DFT results

Task: estimate the PBEsol result for tetragonal ordered AgGa0.5Al0.5O2 [I-4].
Answer: a 4.987 Å, unit-cell parameter c 8.332 Å, ρ 6.032 g/cm^3, average nearest-neighbor distance ⟨d_NN⟩ 1.925 Å and mean interatomic distance between silver and its 4 nearest neighbouring atoms 2.353 Å

Task: estimate the r2SCAN+D3(BJ) result for Y on the Bi site (Y_Bi) (site 3 of 3) in tsumoite (bismuth monotelluride) (1 out of 18).
Answer: a 4.427 Å, unit-cell parameter c 24.33 Å, doped-site bond distance d_avg, averaged over the 3 nearest neighbours 3.173 Å and volume change per atom -0.746 %

Task: estimate the r2SCAN result for P on the S site (P_S) in orthorhombic AgBiSF2 [Cmcm] (1 out of 6).
Answer: a 3.852 Å, cell parameter along the b axis 13.99 Å, unit-cell parameter c 7.295 Å, doped-site bond distance d_avg, averaged over the 2 nearest neighbours 2.357 Å and volume change per atom -0.306 %

Q: What does r2SCAN give for Pd substituting for Co in WMoRu5Co [Amm2] (1 in 4)?
A: The a is 4.301 Å, the cell parameter along the b axis is 5.435 Å, the unit-cell parameter c is 9.389 Å, the doped-site bond distance d_avg, averaged over the 12 nearest neighbours is 2.717 Å and the volume change per atom is 0.900 %.

Task: estimate the r2SCAN result for Te substituting for Po in SrPo [Fm-3m] (1 in 16).
Answer: a 6.848 Å, doped-site bond distance d_avg, averaged over the 6 nearest neighbours 3.391 Å and volume change per atom -0.425 %

Task: estimate the r2SCAN result for Ge on the Al site (Ge_Al) in rhombohedral Mg3Zn8Al [R3m] (1 out of 4).
Answer: a 5.129 Å, unit-cell parameter c 25.16 Å, doped-site bond distance d_avg, averaged over the 16 nearest neighbours 3.054 Å and volume change per atom 0.535 %

Task: estimate the PBEsol result for a (0001) film of aluminium (slab thickness of about 14 Å).
Answer: a 2.830 Å, average nearest-neighbor distance ⟨d_NN⟩ 2.830 Å and thickness between the outermost atoms 11.74 Å

Task: estimate the PBEsol result for tetragonal VWFe2 [P4/mmm].
Answer: a 2.742 Å, unit-cell parameter c 6.382 Å, ρ 11.99 g/cm^3, average nearest-neighbor distance ⟨d_NN⟩ 2.446 Å and shortest interatomic distance 2.376 Å

Task: estimate the r2SCAN result for rhombohedral BaIr2PdGa4 [R-3m].
Answer: a 4.269 Å, unit-cell parameter c 28.89 Å, ρ 9.913 g/cm^3, average nearest-neighbor distance ⟨d_NN⟩ 2.662 Å and shortest interatomic distance 2.559 Å

Task: estimate the r2SCAN result for double perovskite La2NiPtO6.
Answer: a 5.563 Å, cell parameter along the b axis 5.662 Å, unit-cell parameter c 9.646 Å, ρ 8.381 g/cm^3, average nearest-neighbor distance ⟨d_NN⟩ 2.106 Å and cell angle beta (conventional cell) 125.1 degrees
In the lab, it shows a = 5.574, b = 5.63 Å (X-ray powder Rietveld, on the paper's own axes).

Task: estimate the r2SCAN result for hexagonal lanthanum tribromide.
Answer: a 8.064 Å and unit-cell parameter c 4.510 Å
Experimentally, it has a = 7.965, c = 4.512 Å.

Task: estimate the r2SCAN result for Te on the P site (Te_P) in rock salt scandium monophosphide [Fm-3m] (1 out of 27).
Answer: a 5.340 Å, doped-site bond distance d_avg, averaged over the 6 nearest neighbours 2.831 Å and volume change per atom 1.265 %

Q: What does r2SCAN give for F substituting for S in NbS [P3m1] (1 in 18)?
A: The a is 3.282 Å, the unit-cell parameter c is 3.340 Å, the doped-site bond distance d_avg, averaged over the 6 nearest neighbours is 2.586 Å and the volume change per atom is -0.319 %.

Task: estimate the PBEsol result for monoclinic ordered SnSe0.25Te0.75 [P2/c].
Answer: a 7.593 Å, cell parameter along the b axis 8.766 Å, unit-cell parameter c 7.603 Å, ρ 6.520 g/cm^3, average nearest-neighbor distance ⟨d_NN⟩ 3.043 Å and cell angle beta (conventional cell) 109.5 degrees

Q: What does r2SCAN give for Ge substituting for Bi in LaBiO2Te [I4mm] (1 in 5)?
A: The a is 4.090 Å, the unit-cell parameter c is 13.06 Å, the doped-site bond distance d_avg, averaged over the 4 nearest neighbours is 2.466 Å and the volume change per atom is 2.463 %.

Q: What does r2SCAN give for Ti on the vanadium site (Ti_V) in A15 V3Sn (1 out of 24)?
A: The a is 4.947 Å, the doped-site bond distance d_avg, averaged over the 14 nearest neighbours is 2.901 Å and the volume change per atom is 0.751 %.

Q: What does r2SCAN give for monoclinic Pb7S3SeTe3 [Cm]?
A: The a is 7.650 Å, the cell parameter along the b axis is 4.411 Å and the unit-cell parameter c is 25.32 Å.

Q: What does r2SCAN give for P substituting for Te in MgCd2HgTe4 [I-4] (1 in 16)?
A: The a is 6.510 Å, the unit-cell parameter c is 12.92 Å, the doped-site bond distance d_avg, averaged over the 4 nearest neighbours is 2.504 Å and the volume change per atom is -2.125 %.

Task: estimate the PBEsol result for Bi on the Hg site (Bi_Hg) (next to 4 Se) in monoclinic Cs2Hg3Se4 [C2/m] (1 out of 12).
Answer: a 13.92 Å, cell parameter along the b axis 14.50 Å, unit-cell parameter c 6.537 Å, doped-site bond distance d_avg, averaged over the 4 nearest neighbours 2.816 Å and volume change per atom 1.996 %

Task: estimate the r2SCAN result for ZrIrSi [Pnma].
Answer: a 6.568 Å, cell parameter along the b axis 3.962 Å, unit-cell parameter c 7.395 Å, ρ 10.75 g/cm^3, average nearest-neighbor distance ⟨d_NN⟩ 2.566 Å and shortest interatomic distance 2.444 Å
In the lab, it shows a = 6.557, b = 3.942, c = 7.413 Å (orthorhombic Co2Si-type, Pnma setting, powder X-ray diffraction, on the paper's own axes).

Q: What does PBEsol give for half-Heusler NiMnSb?
A: The a is 5.820 Å.
Measurements on it find a = 5.93 Å (half-Heusler).

Q: What does r2SCAN give for trigonal InGaAlAs3 [P3m1]?
A: The a is 4.113 Å and the unit-cell parameter c is 10.09 Å.

Task: estimate the r2SCAN result for monoclinic NbTi5O12 [C2/m].
Answer: a 8.841 Å, cell parameter along the b axis 6.576 Å and unit-cell parameter c 7.188 Å

Q: What does HSE06 give for V substituting for Nb in Cs5Nb2S4Cl9 [Immm] (1 in 4)?
A: The a is 7.392 Å, the cell parameter along the b axis is 10.54 Å, the unit-cell parameter c is 16.48 Å, the doped-site bond distance d_avg, averaged over the 9 nearest neighbours is 2.503 Å and the volume change per atom is -0.561 %.

Q: What does r2SCAN give for La on the Zr site (La_Zr) in monoclinic Sr2ZrPbO6 [P21/c] (1 out of 4)?
A: The a is 5.877 Å, the cell parameter along the b axis is 5.990 Å, the unit-cell parameter c is 10.23 Å, the doped-site bond distance d_avg, averaged over the 6 nearest neighbours is 2.314 Å and the volume change per atom is 3.316 %.

Q: What does r2SCAN give for orthorhombic TaNb2Mo2Si10 [Fmmm]?
A: The a is 4.597 Å, the cell parameter along the b axis is 8.020 Å and the unit-cell parameter c is 22.94 Å.

Task: estimate the rVV10 result for Te on the S site (Te_S) (site 1 of 2) in tetragonal stannous sulfide [P4/m] (1 out of 16).
Answer: a 10.90 Å, unit-cell parameter c 3.966 Å, doped-site bond distance d_avg, averaged over the 3 nearest neighbours 3.061 Å and volume change per atom 1.857 %

Task: estimate the r2SCAN result for trigonal Y3Rh2AuZn3 [P31m].
Answer: a 7.228 Å and unit-cell parameter c 3.853 Å

Q: What does PBEsol give for orthorhombic Gd3AlO6 [Cmc21]?
A: The a is 8.892 Å, the cell parameter along the b axis is 11.14 Å and the unit-cell parameter c is 5.402 Å.

Task: estimate the r2SCAN result for N on the C site (N_C) in orthorhombic TiV2C2 [Immm] (with 7.14% nitrogen).
Answer: a 2.992 Å, cell parameter along the b axis 4.001 Å, unit-cell parameter c 9.201 Å, doped-site bond distance d_avg, averaged over the 6 nearest neighbours 2.039 Å and volume change per atom -0.349 %

Task: estimate the r2SCAN result for Si on the As site (Si_As) (site 3 of 4) in triclinic In3Ga3P2As4 [P1] (1 out of 8).
Answer: a 4.043 Å, cell parameter along the b axis 7.182 Å, unit-cell parameter c 10.92 Å, doped-site bond distance d_avg, averaged over the 4 nearest neighbours 2.506 Å and volume change per atom -0.506 %

Task: estimate the r2SCAN result for tetragonal Ba2IrO4 [I4/mmm].
Answer: a 4.011 Å, unit-cell parameter c 13.35 Å, ρ 8.208 g/cm^3, average nearest-neighbor distance ⟨d_NN⟩ 2.213 Å and shortest interatomic distance 2.005 Å
In the lab, it shows a = 4.03, c = 13.333 Å (K2NiF4-type layered perovskite, tetragonal).